ZnRu5Ta4 (space group P4/mmm, no. 123), (110)-oriented surface, 6.7 Å thick / r2SCAN / E_vac − E_F 4.73 eV
MoReV2S8 (space group Pmm2, no. 25), neutral Vac_S (next to 2 Mo and 1 V), 24-atom supercell / HSE06 / density of states N(E) averaged over approximately E_F ± 0.4 eV 0.091 states/eV per atom / spin polarisation near the Fermi level -45.66 % / total spin moment per cell 1.969 Bohr magnetons / largest single-site spin moment (m_max) 1.125 Bohr magnetons
WSSe (space group P-6m2, no. 187), Mo_W (next to 6 S), 1-in-8 replacement / PBE0@PBE / calculated largest E_g near the Fermi energy 1.828 eV / calculated energy gap between occupied and unoccupied states 1.828 eV; vs measured: WSSe (P3m1): optical gap = 1.9 eV (film, 1 layer, 0 K, photoluminescence)
BiLaO3 (space group Pnma, no. 62), (100)-oriented surface, 12.9 Å thick / PBEsol / conduction band minimum below the vacuum level 2.94 eV
Li5CuO4 (space group C2/m), (100) surface, 6.7 Å film / HSE06 / surface energy 1.53 J m-2
PbPo (space group Fm-3m), (110) surface, 11.6 Å film / TASK / conduction band minimum below the vacuum level 3.79 eV
Al2SSe2 (space group I41md, no. 109), Te_S, 1-in-6 replacement / PBEsol / substitution energy 0.94 eV
Cu3Au-type Ir3V, Ta_V, 1-in-8 replacement / r2SCAN / density of states N(E) averaged over approximately E_F ± 0.4 eV 0.532 states/eV per atom
TiVC (space group I-4m2), (100) surface, 6.2 Å film / MACE-MPA-0 (machine-learned potential) / surface energy 2.23 J m-2
Al5GaIn2N8 (space group Cm, no. 8), neutral V_N (site 8 of 8), 32-atom supercell / HSE06 (remark: doubtful: the run may have ended in a false, metastable or unconverged electronic or spin state) / calculated largest E_g near the Fermi energy 2.429 eV / total spin moment per cell 0.000 Bohr magnetons / largest single-site spin moment (m_max) 0.000 Bohr magnetons
La2Y4Sn3O2 (space group I4/mmm) / MACE-MPA-0 (machine-learned potential) / Hill shear modulus 34.83 GPa / E_VRH 87.34 GPa / elastic constant C11 104.4 GPa / elastic constant C12 51.30 GPa / elastic constant C13 28.63 GPa / elastic constant C33 107.7 GPa
ordered W0.8Mo0.2Si2 (space group C2/m, no. 12) / r2SCAN / lattice constant a 8.441 Å / unit-cell parameter b 3.212 Å / c-axis length 15.03 Å / theoretical density 9.173 g/cm³ / nearest-neighbor distance averaged over all atoms 2.588 Å / conventional unit cell angle β 98.92 °
NpP (space group Pm-3m) / HSE06 / calculated band gap E_g 0.00 eV
HgCu2SiSe2Te2 (space group Aem2, no. 39) / r2SCAN+D3(BJ) (remark: doubtful: it includes the strain energy of another functional's geometry) / E_f -0.19 eV atom⁻¹
CoMn2Cr (space group Fm-3m, no. 225), Ni_Co, 1-in-8 replacement / r2SCAN (remark: doubtful) / density of states N(E) averaged over approximately E_F ± 0.4 eV 0.339 states/eV per atom / spin polarisation near the Fermi level 78.52 % / total spin moment per cell 41 Bohr magnetons / largest single-site spin moment (m_max) 3.493 Bohr magnetons
Ag4RhSc5 (space group P4/mmm, no. 123) / PBEsol / mean atomic volume 18.7 Å^3/atom
NiCo3Rh2 (space group P3m1, no. 156) / PBEsol+SOC / density of states N(E) averaged over approximately E_F ± 0.2 eV 1.225 states/eV per atom / largest single-site spin moment (m_max) 1.730 Bohr magnetons / maximum absolute m_orb over all atomic sites 0.083 Bohr magnetons
V2ScB6 (space group P6/mmm, no. 191), Mn_V, 1-in-12 replacement / SevenNet-0 (machine-learned potential) / substitution energy 0.85 eV
RhPtGe (space group F-43m), (110) surface, 10.1 Å film / LDA / density of states N(E) averaged over approximately E_F ± 0.2 eV 0.481 states/eV per atom
scheelite-type VDyO4, (001)-oriented surface, 8.3 Å thick / PBEsol / largest single-site spin moment (m_max) 4.886 Bohr magnetons
ZnRh2Ba (space group R3m, no. 160), (11-20)-oriented surface, 6.6 Å thick / HSE06 / calculated band gap E_g 0.00 eV
CrCl3, 2D sheet / LDA / net magnetization 0.75 μ_B/atom
SnMg4Sb (space group P4/mmm, no. 123), (101)-oriented surface, 11.8 Å thick / HSE06 (remark: doubtful: it includes the strain energy of another functional's geometry) / surface energy 0.48 J m-2
PdRu3Zr2Si3 (space group Amm2, no. 38), (110)-oriented surface, 3.5 Å thick / r2SCAN+SOC (remark: doubtful) / density of states N(E) averaged over approximately E_F ± 0.2 eV 0.649 states/eV per atom